First-principles data

Sc₃HfTc₂Al₂ [Pn-3m, #224], (111) slab; r2SCAN; surface energy γ 1.96 J m⁻²
boron nitride [P6$_{3}$/mmc, hexagonal], temperature: 300, grain: 20; Boltzmann equation in PET-OMAD, on a structure that the potential relaxed and DFT didn't; MLIP-BTE ⟨κ$_{lat}$⟩ at 300 K 200.48 W/m·K; κ$_{L}$ along the highest-κ$_{L}$ direction (BTE, MLIP, 300 K) 299.11 W/m·K; LTC in the most thermally resistive direction at 300 K from the phonon Boltzmann equation with MLIP force constants 3.21 W/m·K; ratio of largest to smallest principal lattice thermal conductivity at 300 K from the phonon Boltzmann equation with a machine-learnt potential 93.07; κ$_{L}$,avg (300 K, isotopically pure, BTE, MLIP) 240.23 W/m·K; average phonon linewidth as a percentage of frequency at 300 K from a BTE calculation with a machine learning potential (MLP) 0.40 % [lab value: BN (F-43m): thermal conductivity 760 W/(m K) (300 K)]
Pt$_{5}$Te$_{6}$ [R-3m, rhombohedral]; PBEsol; electron-phonon resistivity ρ$_{e}$-ph at 300 K in the lowest-resistivity direction (SOC included) 16.25 μΩ cm; electrical resistivity anisotropy ratio (max/min) including spin-orbit coupling 3.47; electrical resistivity due to phonon scattering at 77 K in the Ziman approximation, with spin-orbit interaction 4.22 μΩ cm; temperature coefficient of resistivity (TCR) due to electron-phonon scattering at 300 K, including spin-orbit interaction 0.348 % per K; Drude electron collision time at 300 K with spin-orbit effects included 12.5 fs; PBEsol+SOC intraband plasma frequency 4.28 eV
Li3BO [R-3m]; r2SCAN; formation energy from the elements -1.25 eV atom⁻¹
Hg$_{3}$CdTe$_{4}$ [P-43m, cubic], (100) slab; r²SCAN+rVV10; ionization potential 5.36 eV
Na2Ge3P3 [C2/m], (001) surface; r2SCAN; ionization potential 4.97 eV
NbW$_{3}$ [Immm, orthorhombic]; r2SCAN; shear modulus of elasticity 127 GPa; Young's modulus 331 GPa
NaRuO$_{2}$ [C2/m, monoclinic], (111) slab; r2SCAN; ionization potential 2.96 eV
Cu11Zn4GeSe16 [R3m], (01-15) surface; r2SCAN; surface energy γ 0.45 J m⁻²
CsPbAs [P6$_{3}$mc, hexagonal]; r²SCAN+rVV10; net magnetization 0.00 μ_B/atom
Ba$_{2}$NiMoO$_{6}$ [Fm-3m, cubic], temperature: 300, grain: 50; Boltzmann equation in PET-OMat, on a structure that the potential relaxed and DFT didn't; MLIP-BTE ⟨κ$_{lat}$⟩ at 300 K 5.63 W/m·K; κ$_{L}$ along the highest-κ$_{L}$ direction (BTE, MLIP, 300 K) 5.63 W/m·K; LTC in the most thermally resistive direction at 300 K from the phonon Boltzmann equation with MLIP force constants 5.63 W/m·K; ratio of largest to smallest principal lattice thermal conductivity at 300 K from the phonon Boltzmann equation with a machine-learnt potential 1.00; κ$_{L}$,avg (300 K, isotopically pure, BTE, MLIP) 5.72 W/m·K; average phonon linewidth as a percentage of frequency at 300 K from a BTE calculation with a machine learning potential (MLP) 1.70 %
CuV2O6 [P21/c]; r²SCANh; site magnetic moment (max.) 0.73 μB; magnetisation μ$_{0M}$ 0.00 T; energy advantage of parallel spin alignment over the best alternative arrangement -1 meV per magnetic atom [lab value: CuV2O6 (triclinic, P-1): ordered moment 0.7 μB (for Cu, 0 K, powder neutron diffraction with NMR extrapolation)]
Cu$_{5}$CdSn$_{2}$Te$_{4}$Se$_{4}$ [P-42m, tetragonal]; r2SCAN; D$_{calc}$ 5.94 g/cm^3; E$_{compound}$ − E$_{competing}$ phases 35 meV atom⁻¹; E$_{coh}$ 3.17 eV atom⁻¹; density of states at the Fermi energy 0.31 per eV per atom
TlAl$_{3}$Te$_{5}$ [P2$_{1}$3, cubic]; r2SCAN; net magnetization 0.00 μ_B/atom
Ti$_{3}$Nb$_{2}$CN$_{4}$ [P-3m1, trigonal]; r²SCAN with the coupling to phonons; r2SCAN Sommerfeld coefficient 10.50 mJ/(mol K²)
Hg$_{2}$Zn [Pnnm, orthorhombic]; r2SCAN; V/N 22.8 A^3/atom
Sc$_{5}$GeSe$_{5}$ [C2/m, monoclinic], (101) slab; r2SCAN; work function Φ 3.82 eV
BaMg5As4 [P-3m1]; r2SCAN; net magnetization 0.00 μ_B/atom
GaSnBi [R3m, rhombohedral]; r²SCAN+rVV10; bulk modulus 56 GPa
Hf$_{4}$N [Pm-3m, cubic]; the Boltzmann equation for a metal (on r²SCAN's electron-phonon coupling, with PBEsol's spin-orbit correction); r2SCAN electron mean free path at 300 K, including any spin-orbit correction 3.7 nm; resistivity due to electron-phonon scattering at 300 K 35.88 μΩ cm; line resistivity at 8 nm linewidth and 300 K (square cross-section, r2SCAN with any spin-orbit coupling correction) 46.6 μΩ cm; r2SCAN Drude scattering time τ of electrons at 300 K, including any SOC correction 8.8 fs; r2SCAN electrical resistivity anisotropy ratio (max/min, including any SOC correction) 1.00; minimum over directions of the phonon-limited resistivity ρ at 300 K (r2SCAN, with SOC correction if any) 35.88 μΩ cm
La$_{3}$YW$_{4}$B$_{16}$ [Pm, monoclinic], (001) slab; r2SCAN; surface energy γ 2.13 J m⁻²
CaCuO$_{2}$ [C2/m, monoclinic]; r²SCAN+U; site magnetic moment (max.) 0.66 μB; magnetisation μ$_{0M}$ 0.00 T; energy advantage of parallel spin alignment over the best alternative arrangement -3 meV per magnetic atom [lab value: CaCuO2 (P4/mmm): ordered moment 0.51 μB (for Cu)]
Nb$_{2}$VO$_{4}$ [Pnnm, orthorhombic]; HSE06, on the structure from r²SCAN+U; ion-clamped dielectric constant from the HSE06 hybrid functional 9.05
SnTe$_{3}$O$_{8}$ [Ia-3, cubic]; HSE06; calculated E$_{g}$ 4.65 eV